r²SCAN+rVV10 run on TaVNb2W2C6 (space group #38) (remark: doubtful: the cell and its end members may not have kept one structure) finished: energy of mixing from TaNbWC3 and VNbWC3 in the I4mm structure = 6.535 meV/atom
OFR2 run on Au (space group Fm-3m), -1.5% uniaxial strain along [001] (remark: doubtful: the k-mesh, or the interpolation on it, may be too coarse) finished: energy relative to the unstrained cell = -0.574 meV/atom, uniaxial stress, positive in tension = 0.152 GPa
MACE-MPA-0 (machine-learned potential) run on CsNbO3 (space group #99) finished: lowest optical phonon at the zone centre (negative if imaginary) = 74.66 cm⁻¹
DFT (PBEsol) run on ZrAs (space group #160) finished: volume = 20 Å³ per atom [expt.: ZrAs (P63/mmc): volume 20.16 Å³/atom (diffraction)]
DFT (r2SCAN) run on MgLaPd2Ge (space group #119) finished: resistivity at 300 K = 66 μΩ cm
DFT (r2SCAN) run on Li2CS3 (space group #11) (remark: doubtful) finished: mean electron effective mass = 1.12 electron masses
PET-OMAD-S+D3(BJ) (machine-learned potential) run on Hf2TiS5Se (space group #8), uniaxial strain ε = +4.5% along [100] finished: energy relative to the unstrained cell = 5.531 meV/atom, uniaxial stress, positive in tension = 1.799 GPa
DFT (r2SCAN) run on Mg5Zn (space group #187) finished: lattice constant a = 3.151 Å, lattice constant c = 14.71 Å, density = 2.453 g/cm³, mean distance to the nearest neighbour = 2.993 Å